PBEsol gives Ca2MgTe3 [Cmcm] a V/N of 36.0 A^3/atom.
HSE06 gives TiPd7 [Fm-3m] a V/N of 14.8 A^3/atom.
r2SCANh gives InN [F-43m] a V/N of 15.4 A^3/atom. Experimentally, InN (P63mc) has a volume of 15.39 Å³/atom (diffraction).
r2SCAN gives Ba2Y2LiAg3 [I4mm] (uniaxially strained by -0.5% along [001]) a V/N of 28.9 A^3/atom.
LDA gives Y3Zn [P4/mmm] a V/N of 25.3 A^3/atom.
HSE03 gives Zr4N2AsSb [P-6m2] a V/N of 16.4 A^3/atom.
r2SCAN gives Pd3Cd2 [I4/mmm] a V/N of 16.5 A^3/atom.
LDA predicts that hexagonal GeSb4Te7 [P-3m1] (+1.6% uniaxial strain along [1-100]) has a V/N of 30.1 A^3/atom.
PBEsol predicts that Nb8Ga [Fmmm] has a V/N of 17.3 A^3/atom.
GFN1-xTB (tight binding) gives CGeSi3 [R3m] a V/N of 17.9 A^3/atom.
r2SCAN predicts that FeSi-type PdAl (under biaxial strain of +2% in the (001) plane) has a V/N of 14.7 A^3/atom.
MS1 predicts that BeGeN2 [I-42d] has a V/N of 9.2 A^3/atom.
HISS predicts that WTaTiC3 [P-6] has a V/N of 10.7 A^3/atom.
PBEsol gives ZrMoN [P4/nmm] (uniaxially strained by -0.5% along [110]) a V/N of 13.1 A^3/atom.
BEEF-vdW gives CaZnLaAg [P4mm] a V/N of 27.1 A^3/atom.
HSE06 predicts that Mg2Si [Fm-3m] (-1.2% uniaxial strain along [001]) has a V/N of 21.0 A^3/atom. Experiment gives unstrained Mg2Si (Fm-3m) a volume of 21.22 Å³/atom (diffraction).